compound; symmetry; system; measured; functional; result
calcium vanadium oxide (Ca2VO4); No. 55; (010) surface plane, film thickness 4.6 Å; -; r2SCAN; largest spin moment on one atom 0.872 μB
In6P2As3Sb; No. 1; neutral In vacancy (V_In) (site 6 of 6), 24-atom simulation cell, with respect to the elemental phases; -; r2SCAN; defect formation energy 3.68 eV
Y3Ni2Si2; Immm; (100) surface, 8.0 Å film; -; PBEsol; work function 3.60 eV
α-MgCl2; -; -; formation enthalpy -641.7 kJ/mol (298 K, reviewed thermochemical data); rev-vdW-DF2; energy of formation -2.07 eV/atom